1. KNa2Sb (Fm-3m): DFT-r2SCAN cell volume per atom 29 Å^3/atom
2. AlCuMg (F-43m): DFT-PBEsol cell volume per atom 18 Å^3/atom
3. CuYbGeH (P4/nmm): DFT-PBE cell volume per atom 15 Å^3/atom
4. BaCa2GeF2 (P-3m1): DFT-r2SCAN cell volume per atom 26 Å^3/atom
5. HgMgLi (I4mm): DFT-r2SCAN cell volume per atom 19 Å^3/atom
6. CdAgTi6 (Pm-3): DFT-r2SCAN cell volume per atom 17 Å^3/atom
7. CaK2SiO4 (I-4): DFT (LDA) cell volume per atom 16 Å^3/atom
8. Mg2SrSb2 (P-3m1): r2SCAN+rVV10 cell volume per atom 30 Å^3/atom; vs experimental value: volume = 29.96 Å³/atom (diffraction)
9. BiB3O6 (C2): DFT-HSE06 cell volume per atom 16 Å^3/atom
10. Nb3ScO6 (P6322): DFT-r2SCAN cell volume per atom 12 Å^3/atom
11. MgLiPO4 (I-4): DFT-r2SCAN cell volume per atom 12 Å^3/atom; vs experimental value: MgLiPO4 (Pnma): volume = 10.05 Å³/atom (diffraction)
12. Ta3Ge2 (P4/mbm): DFT-r2SCAN cell volume per atom 16 Å^3/atom
13. PaCuCl6 (R3): DFT-r2SCAN cell volume per atom 27 Å^3/atom
14. LiInO2 (I41/amd): DFT-r2SCAN cell volume per atom 11 Å^3/atom
15. Rh3Zr7 (P63mc): DFT-r2SCAN cell volume per atom 21 Å^3/atom
16. β-AlLuB4: DFT-r2SCAN cell volume per atom 10 Å^3/atom; vs experimental value: volume = 9.88 Å³/atom (298 K, diffraction)
17. Ga2Mg2Lu (I4/mmm): DFT-r2SCAN cell volume per atom 21 Å^3/atom
18. AgI-IV: r2SCAN+D4 cell volume per atom 32 Å^3/atom; vs experimental value: AgI (P6mm): volume = 34.45 Å³/atom (diffraction)
19. BaPb2Sb2 (R-3m): r2SCAN+rVV10 cell volume per atom 36 Å^3/atom
20. Ni2KTe2 (I4/mmm): r2SCAN+rVV10 cell volume per atom 23 Å^3/atom
21. BeZrP (P63/mmc): DFT-r2SCAN cell volume per atom 14 Å^3/atom
22. AlCuBr4 (P-42c): DFT-r2SCAN cell volume per atom 29 Å^3/atom; vs experimental value: volume = 29.04 Å³/atom (293 K, diffraction)
23. CdGeP2S6 (P3): r2SCAN+D4 cell volume per atom 22 Å^3/atom
24. InLaLi2 (P63/mmc): DFT-r2SCAN cell volume per atom 24 Å^3/atom
25. BiTl3Li (I4mm): r2SCAN+rVV10 cell volume per atom 27 Å^3/atom
26. KCaTaS4 (Pnma): r2SCAN+rVV10 cell volume per atom 30 Å^3/atom
27. rocksaline MoMgN2: DFT-r2SCAN cell volume per atom 10 Å^3/atom; vs experimental value: volume = 9.68 Å³/atom (298 K, diffraction)
28. ZrSc2B4S (P-6m2): DFT-r2SCAN cell volume per atom 12 Å^3/atom
29. CaK5Rb2H4 (P4/mmm): DFT-r2SCAN cell volume per atom 43 Å^3/atom
30. AlNaSeS (Cc): r2SCAN+rVV10 cell volume per atom 24 Å^3/atom
31. Zr4P3Te2 (R-3m): DFT-PBEsol cell volume per atom 21 Å^3/atom
32. BeNiCe (P-62m): DFT-PBE cell volume per atom 16 Å^3/atom